Tl2PbZrSe4 (C2/c): calculated and measured properties

### Volume
| source | value | notes |
|---|---|---|
| measured | 27.93 Å³/atom | 296 K, diffraction |
| r2SCAN+rVV10 | 28.1 Å³/atom | calculated |
| r2SCAN | 28.79 Å³/atom | calculated |